Q: What does r²SCAN give for BeSiSbP in Cc?
A: The modulus of elasticity in shear is 59 GPa and the tensile modulus is 141 GPa.

Task: estimate the r²SCAN result for IrIn6O12 in R-3.
Answer: modulus of elasticity in shear 63 GPa and tensile modulus 169 GPa

Q: What does r²SCAN give for Er2Si2O7 in P21/c?
A: The modulus of elasticity in shear is 71 GPa and the tensile modulus is 185 GPa.
When it is measured, the Young's modulus is 144 GPa (polycrystal, nanoindentation).

Q: What does r²SCAN give for huntite-type CeSc3B4O12?
A: The modulus of elasticity in shear is 50 GPa and the tensile modulus is 136 GPa.

Task: estimate the r2SCAN+rVV10 result for Si2(CN2)N2 in Pba2.
Answer: modulus of elasticity in shear 39 GPa and tensile modulus 97 GPa

Task: estimate the r²SCAN result for Nd2Zn2In3 in Cmcm.
Answer: modulus of elasticity in shear 45 GPa and tensile modulus 109 GPa

Q: What does r²SCAN give for Sc2N in I4_1/amd?
A: The modulus of elasticity in shear is 85 GPa and the tensile modulus is 207 GPa.

Q: What does r²SCAN give for Zn2SiO5 in Imm2?
A: The modulus of elasticity in shear is 32 GPa and the tensile modulus is 87 GPa.

Task: estimate the r²SCAN result for Ga3Ru4Sc in Pmmm.
Answer: modulus of elasticity in shear 93 GPa and tensile modulus 242 GPa

Q: What does r²SCAN give for Ta2HfN in I4/mmm?
A: The modulus of elasticity in shear is 108 GPa and the tensile modulus is 281 GPa.

Q: What does r²SCAN give for Lu3LaS6 in P2_1/m?
A: The modulus of elasticity in shear is 40 GPa and the tensile modulus is 102 GPa.

Q: What does r2SCAN+rVV10 give for InCdRbAs2 in P3m1 (NSP calculation)?
A: The modulus of elasticity in shear is 22 GPa and the tensile modulus is 54.9 GPa.

Q: What does r2SCAN+rVV10 give for LiI in P6_3/mmc?
A: The modulus of elasticity in shear is 13 GPa and the tensile modulus is 34 GPa.
Experiment gives LiI (NaCl structure, Fm-3m) a Young's modulus of 27.45 GPa (polycrystal, 298 K, Voigt-Reuss-Hill average of single-crystal constants, from single-crystal elastic constants). Experiment gives LiI (rock salt, Fm-3m) a shear modulus of 10.89 GPa (single crystal, 295 K, Hill average of single-crystal constants, ultrasonic pulse).

Task: estimate the r²SCAN result for Os5Ta2SiB2 in P4/mbm.
Answer: modulus of elasticity in shear 185 GPa and tensile modulus 470 GPa

Q: What does r²SCAN give for In3Pd4Ca2 in Cmce?
A: The modulus of elasticity in shear is 23 GPa and the tensile modulus is 64 GPa.

Q: What does r²SCAN give for Nb3Mo in Fm-3m?
A: The modulus of elasticity in shear is 28 GPa and the tensile modulus is 81 GPa.

Q: What does r²SCAN give for Fe13Si2 in P-1?
A: The modulus of elasticity in shear is 75 GPa and the tensile modulus is 195 GPa.

Task: estimate the r2SCAN+U result for CuCdAsO5H in Pnma.
Answer: modulus of elasticity in shear 38 GPa and tensile modulus 101 GPa

Q: What does r2SCAN+rVV10 give for AgRuLa3 in Pnma?
A: The modulus of elasticity in shear is 9 GPa and the tensile modulus is 25 GPa.

Task: estimate the r²SCAN result for Cs2U3O14Te2 in P-1.
Answer: modulus of elasticity in shear 16 GPa and tensile modulus 39 GPa

Task: estimate the r²SCAN result for ZnSc2 in Pnma.
Answer: modulus of elasticity in shear 44 GPa and tensile modulus 110 GPa

Q: What does r²SCAN give for Cd2AsI in I-42d?
A: The modulus of elasticity in shear is 10 GPa and the tensile modulus is 28 GPa.

Q: What does r²SCAN give for Hf4YN5 in I4/m?
A: The modulus of elasticity in shear is 168 GPa and the tensile modulus is 414 GPa.

Q: What does r2SCAN+U give for FeMg6O8 in Fm-3m?
A: The modulus of elasticity in shear is 112 GPa and the tensile modulus is 270 GPa.

Q: What does r²SCAN give for GaGd3O in Pnma?
A: The modulus of elasticity in shear is 34 GPa and the tensile modulus is 91 GPa.

Q: What does r²SCAN give for MgSc2Si2 in P4/mbm?
A: The modulus of elasticity in shear is 71 GPa and the tensile modulus is 169 GPa.

Q: What does r2SCAN+U give for V2Mg2CuO8 in P2_1/c?
A: The modulus of elasticity in shear is 61 GPa and the tensile modulus is 156 GPa.

Q: What does r2SCAN+rVV10 give for La4SnTe3 in I4/mmm?
A: The modulus of elasticity in shear is 31 GPa and the tensile modulus is 78 GPa.

Task: estimate the r²SCAN result for Ba3Gd2O7 in C2/m.
Answer: modulus of elasticity in shear 35 GPa and tensile modulus 91 GPa

Q: What does r²SCAN give for β-GaAgO2?
A: The modulus of elasticity in shear is 16 GPa and the tensile modulus is 45 GPa.

Task: estimate the r²SCAN result for Lu2MoO6 in C2/c.
Answer: modulus of elasticity in shear 58 GPa and tensile modulus 152 GPa

Q: What does r²SCAN give for Zn4TeSe2S in I-42m?
A: The modulus of elasticity in shear is 30 GPa and the tensile modulus is 78 GPa.